DFT results

Compound  Symmetry  System  Method  Remark  ω$_{max}$(Γ) [cm^-1]  measured
chalcopyrite BeSnAs2  I-42d  -  PBEsol  without LO-TO splitting  534  -
Zn$_3$Ga$_3$Te$_2$SeI$_3$  P31m, trigonal  on the lattice of Hg3Ga3Te2SeI3  r2SCAN+D3(BJ)  without LO-TO splitting  280  -
Au$_2$PdInSb  P3m1, trigonal  -  HSE06  without LO-TO splitting  143  -
Ag$_2$InSnSb$_2$  R3m, rhombohedral  -  PET-OMat-S (machine-learned potential)  without LO-TO splitting  117  -
CaTl$_2$GeSe$_4$  I-42m, tetragonal  -  MACE-MPA-0 (machine-learned potential)  without LO-TO splitting  235  -
Hf$_2$NbAu  P4/mmm, tetragonal  -  r2SCAN  without LO-TO splitting  195  -
AgCuAl$_2$Se$_4$  I-4, tetragonal  at 4 GPa  PET-OMAD-S+D3(BJ) (machine-learned potential)  without LO-TO splitting  399  -
TaMo$_6$  R-3m, rhombohedral  -1% biaxial strain in the (0001) plane  MACE-MPA-0 (machine-learned potential)  without LO-TO splitting  228  -
LaCuSeTe  R-3m  -  MACE-MPA-0 (machine-learned potential)  without LO-TO splitting  172  -
CsCaH$_2$F  P4/mmm, tetragonal  -  r2SCAN+D3(BJ)-ATM  without LO-TO splitting  1053  -
ScPd$_4$ZnGa$_2$  P4/mmm, tetragonal  -  PBEsol  without LO-TO splitting  261  -
PbSiGe$_6$  I-4, tetragonal  +3% biaxial strain in the (001) plane, other dimensions held  r2SCAN  without LO-TO splitting  334  -
RbNaMg$_2$P$_2$  P4mm, tetragonal  -  PBEsol  without LO-TO splitting  346  -
AgCuAl$_2$Te$_4$  I-4, tetragonal  +1% biaxial strain in the (100) plane  r2SCAN  without LO-TO splitting  317  -
Mg2SiGeBi4  I-4  on the lattice of Mg2SiGeSb4  SG4  without LO-TO splitting  330  -
LaSeO3Cl  P21/m  -  HSE06  without LO-TO splitting  884  -
Sr$_3$GaO  Pm-3m, cubic  -  LDA  without LO-TO splitting  275  -
MgAgNiAl  F-43m, cubic  -  PBEsol  without LO-TO splitting  296  -
Ba$_2$Al$_4$Si$_3$Sn  P-4m2, tetragonal  -  SG4  without LO-TO splitting  354  -
ordered Sn$_{0.125}$Ge$_{0.625}$Si$_{0.25}$  Cmm2, orthorhombic  +3% biaxial strain in the (001) plane  PET-OMat-S (machine-learned potential)  without LO-TO splitting  346  -
Sn3Si4C3  R3m  +2% biaxial strain in the (0001) plane  r2SCAN  doubtful: the k-mesh, or the interpolation on it, may be too coarse; without LO-TO splitting  824  -
KMnF$_2$Cl$_2$  P4/mmm, tetragonal  -  PET-OMat-S (machine-learned potential)  without LO-TO splitting  448  -
HfTaMg$_2$  P4/mmm, tetragonal  -  PBEsol  without LO-TO splitting  302  -
rock-salt InSe  Fm-3m  +1% uniaxial strain along [001]  PET-OMAD-S (machine-learned potential)  without LO-TO splitting  105  unstrained InSe (gamma (layered), R3m): highest zone-centre phonon = 227 cm⁻¹ (Raman)
NaCuHgSnSSe3  P1  -  PBEsol  without LO-TO splitting  317  -
hexagonal WSi$_2$  -  +1% uniaxial strain along [1-100]  PBEsol  without LO-TO splitting  421  WSi2 (I4/mmm): highest zone-centre phonon = 450 cm⁻¹ (film, Raman scattering)
FeCo$_2$AlC  P4/mmm, tetragonal  +2% biaxial strain in the (100) plane  MACE-MPA-0 (machine-learned potential)  without LO-TO splitting  601  -
TiZnAl  P-6m2, hexagonal  on the lattice of TiZnGa  r2SCAN  without LO-TO splitting  380  -
RuPt$_3$  Pm-3m, cubic  -  BEEF-vdW  without LO-TO splitting  182  -
W3VCN  Imm2  -  r2SCAN  without LO-TO splitting  736  -
Sr$_2$In$_3$Sn  Cm, monoclinic  -  PBEsol  without LO-TO splitting  147  -
cubic antiperovskite Ca3AuN  -  -  HSE06  without LO-TO splitting  322  -